Simulation summary

DFT (PBEsol) gives CdAg2SiSe2Te2 in C2 an atomic volume of 28 Å³ per atom.

DFT (r2SCAN) gives GaZn2 in P-3m1 an atomic volume of 15 Å³ per atom.

DFT (PBEsol) predicts that YPtSn in P63mc has an atomic volume of 22 Å³ per atom.

r2SCAN-L gives HfBi2MgO6 in R3 an atomic volume of 13 Å³ per atom.

rSCAN predicts that TiCrCN in R3m (at 7.5 GPa) has an atomic volume of 9 Å³ per atom.

r2SCAN+D3(BJ)-ATM predicts that Ag4Cl3Br in I-42m (+1.5% uniaxial strain along [001]) has an atomic volume of 27 Å³ per atom.

DFT (r2SCAN) predicts that Ag2Ti in P6/mmm has an atomic volume of 17 Å³ per atom.

DFT (PBEsol) predicts that CdIrCa2C in P4/mmm has an atomic volume of 20 Å³ per atom.

CHGNet 0.3.0 (machine-learned potential) gives FeCeGe3 in I4mm (+2% uniaxial strain along [001]) an atomic volume of 18 Å³ per atom.

SevenNet-0+D3(BJ) (machine-learned potential) gives Al3In2N5 in R3m an atomic volume of 13 Å³ per atom.

PBEsol+D3 gives Ga3Tl2P3S3 in Pm an atomic volume of 23 Å³ per atom.

DFT (r2SCAN) predicts that LaAg3Ga in I4mm has an atomic volume of 22 Å³ per atom.

DFT (r2SCAN) predicts that Rb2GeSeTe in P21/m has an atomic volume of 41 Å³ per atom.

DFT (r2SCAN) predicts that Sr3Ga3Ge2SbO14 in P321 has an atomic volume of 14 Å³ per atom.

DFT (r2SCAN) gives c-Zr3N4 in I-43d an atomic volume of 11 Å³ per atom. Experimentally, Zr3N4 (I-43d) has a volume of 10.94 Å³/atom (diffraction).

rMS-RPBEl gives ZnMgO2 in P4/nmm an atomic volume of 10 Å³ per atom.

CHGNet 0.3.0 (machine-learned potential) predicts that HgW8 in I4/mmm (+1.2% uniaxial strain along [001]) has an atomic volume of 17 Å³ per atom.

GAM predicts that Zn4MgSSe4 in R3m has an atomic volume of 25 Å³ per atom.

DFT (r2SCAN) predicts that SnInAgTe3Se in P1 has an atomic volume of 34 Å³ per atom.

MACE-MPA-0 (machine-learned potential) predicts that Cu4K3RbO4 in Imm2 has an atomic volume of 23 Å³ per atom.

DFT (r2SCAN) predicts that Ti4AsSbBi2 in P2/m has an atomic volume of 21 Å³ per atom.

hybrid DFT (HSE06) predicts that AuZr in P4/nmm has an atomic volume of 20 Å³ per atom.

SevenNet-0 (machine-learned potential) predicts that AlIn5P6 in R3 has an atomic volume of 25 Å³ per atom.

DFT (r2SCAN) gives ZrHfNbN3 in P3m1 an atomic volume of 11 Å³ per atom.